{"compound": "chalcopyrite lithium gallium telluride", "space_group": "I-42d", "method": "r2SCAN+rVV10", "rigidity modulus [GPa]": 14, "elastic modulus (E) [GPa]": 37}
{"compound": "Li3Mg5GeSb3", "space_group": "R3m", "system": "(11-20)-oriented surface", "method": "r2SCAN", "surface energy γ [J/m2]": 0.63}
{"compound": "wadsleyite (magnesium orthosilicate)", "space_group": "Imma", "method": "diffusion Monte Carlo on cohesion (with LDA's fixed nodes, against r2SCAN)", "change in cohesive energy on going from DFT to diffusion QMC [eV per atom]": -0.03}
{"compound": "LaPS", "space_group": "Pnma", "method": "HSE06", "volume per atom [Å³ per atom]": 23.0}
{"compound": "chalcopyrite zinc silicon phosphide", "method": "diffusion Monte Carlo on cohesion (with LDA's fixed nodes, against r2SCAN+rVV10)", "change in cohesive energy on going from DFT to diffusion QMC [eV per atom]": -0.31}
{"compound": "dimolybdenum carbide (Mo2C)", "space_group": "P-31m", "method": "r2SCAN", "rigidity modulus [GPa]": 155, "elastic modulus (E) [GPa]": 399, "measured": "Mo2C (Pbcn): shear modulus 139 GPa (ultrasonic pulse-echo); Mo2C (β, hcp, P63/mmc): Young's modulus 533 GPa"}
{"compound": "Mg2NbN3", "space_group": "C2/c", "method": "r2SCAN", "volume per atom [Å³ per atom]": 12.3}
{"compound": "Rb3BS3", "space_group": "P21/c", "method": "r2SCAN", "B_0 [GPa]": 17}
{"compound": "GaAlSeS2", "space_group": "Cmc21", "method": "HSE06+D3", "computed VBM–CBM gap [eV]": 3.02}
{"compound": "Na3BeAlSi2O8", "space_group": "P21212", "method": "diffusion Monte Carlo on cohesion (with LDA's fixed nodes, against r2SCAN)", "change in cohesive energy on going from DFT to diffusion QMC [eV per atom]": 0.01}
{"compound": "PbHg2O4", "space_group": "C2/m", "method": "r2SCAN", "heat of formation [eV per atom]": -0.62}
{"compound": "magnesium rhodium silicide (Mg2Rh3Si)", "space_group": "R-3m", "system": "(11-23)-oriented surface", "method": "r2SCAN", "WF [eV]": 4.23}